First-principles data

r²SCAN predicts that the Hf₆N₅ (131) surface (C2/m, No. 12) has a surface energy of 1.6 J m-2.
r2SCAN+rVV10 predicts that a neutral Bi vacancy (VBi) in Bi₃Sb (R3m, No. 160) (Bi-rich) has a defect formation energy of 1.6 eV.
the study of a defect (r2SCAN, against HSE06's band edges) predicts that H at an interstitial site (Hᵢ) in CuGe₁₂Si₁₆P₃ (P1, No. 1) has a defect formation energy at mid-gap under the most favorable growth conditions of 1.12 eV.
HSE06 gives LiSnSe₂ (Cm, No. 8) a theoretical band-gap energy of 2.1 eV.
r²SCAN gives MgV₂O₅ (Cmcm, No. 63) a theoretical minimum vertical gap between the valence and conduction bands of 1.69 eV.
r²SCAN predicts that the ErPdGa₂ (010) surface (Cmcm, No. 63) has a work function φ of 4.4 eV.
r2SCAN+rVV10 predicts that AuInTe2 (I-42d) has a B0 of 52 GPa.
PBEsol gives Y₂CoSn₆ (Cmmm, No. 65) (compare: mixture) a volume calculated with the PBEsol functional of 23.32 Å³ per atom and an E_form at the PBEsol level of -0.496 eV/atom.
r²SCAN predicts that Hf6C5N (C2/m) has a modulus of rigidity of 205 GPa and a Young's modulus E of 485 GPa.
r²SCAN predicts that AlB2-type CaGa2 (P6/mmm) (remark: with most of the surface rearranged) has an area fraction of {0001} facets in the Wulff shape of 0.9 %.
r²SCAN predicts that Yb4Ni2C5 (Pmm2) (remark: the magnetic order is undecided) has a net magnetic moment μ of 0.1 Bohr magnetons per atom.
r²SCAN gives the (211) surface of Cu2HfIn (Fm-3m) a surface energy of 1.7 J m-2.
r²SCAN gives the Th₂Cu₂Sn (201) surface (P4/mbm, No. 127) (remark: on (201), with the saddle 1.37 eV below the gas) an activation barrier Ea for dissociative adsorption of CO₂(g) calculated with the r2SCAN functional of 0.00 eV.
r²SCAN predicts that ScOsP (Ima2, No. 46) has a modulus of rigidity of 114 GPa and a Young's modulus E of 289 GPa.
r2SCAN+U+rVV10 predicts that FeO (C2/c) has a net magnetic moment μ of 0.0 Bohr magnetons per atom.
r²SCAN gives VF₄ (P2₁/c, No. 14) a volume of 13 Å³ per atom. Experimentally, it has a volume of 12.83 Å³/atom (diffraction).
r²SCAN gives Bi₅Ga₂O₁₂ (C2/m, No. 12) a density of 8.91 g/cc, an energy relative to the most stable decomposition products of 61 meV/atom, a crystal binding energy relative to isolated atoms of 4.05 eV/atom and a Fermi-level density of states of 0.33 per eV per atom.
r²SCAN predicts that τ-Ni₂₀Al₃B₆ has a net magnetic moment μ of 0.0 Bohr magnetons per atom.
r²SCAN gives the Zr₅Ge₃C (21-30) surface (P6₃/mcm, No. 193) a surface energy of 1.9 J m-2.
RPBE gives the epsilon-Co (110) surface (P4₁32, No. 213) a RPBE-calculated oxygen adsorption energy ΔE_O* of 0.22 eV.
r2SCAN+rVV10 predicts that Ag₂HgSnTe₂S₂ (C2, No. 5) has a density of 6.29 g/cc, an energy relative to the most stable decomposition products of 60 meV/atom and a crystal binding energy relative to isolated atoms of 2.92 eV/atom.
r2SCAN+rVV10 gives LaSc₂Te₄ (Pnma, No. 62) a B0 of 57 GPa.
r2SCAN+U gives a neutral Mn vacancy (VMn) in Cs₂MnF₆ (Fm-3m, No. 225) (Mn-rich) a defect formation energy of 15.0 eV.
r²SCAN predicts that Li₃Y₂Rh₄ (P-3m1, No. 164) (remark: with most of the surface rearranged) has a surface energy weighted by Wulff facet area fractions of 1.176 J m-2, an area fraction of the dominant facet family in the Wulff shape of 23 %, a particle flatness (Wulff model) of 1.18, a Wulff shape elongation of 1, a particle sphericity from the Wulff construction of 0.96 and an E_f of a 5 nm nanoparticle of -0.241 eV/atom.